Computed values

Compound	Symmetry	System	Functional	Result	experiment
SrZnSi	P63/mmc	-	r2SCAN+D4	density of states within about 0.2 eV of the Fermi energy 0.175 states/eV per atom	-
WNi4	I4/m	-1% uniaxial strain along [100]	r2SCAN	atomic volume 11.3 Å3/atom	unstrained WNi4 (I4/m): volume = 11.67 Å³/atom (diffraction)
ZrAgSi	P-6m2	-	PBEsol	Debye characteristic temperature from elastic data 377.5 K	-
cubic KNa₂As	Fm-3m	-	LDA	directional harmonic mean hole mass ⟨1/mh*⟩⁻¹ 0.203 m₀; polycrystalline shear modulus in the Voigt-Reuss-Hill approximation 16.80 GPa; Young's modulus (Voigt–Reuss–Hill average) 41.55 GPa; elastic modulus C11 43.38 GPa; elastic modulus C12 17.81 GPa	-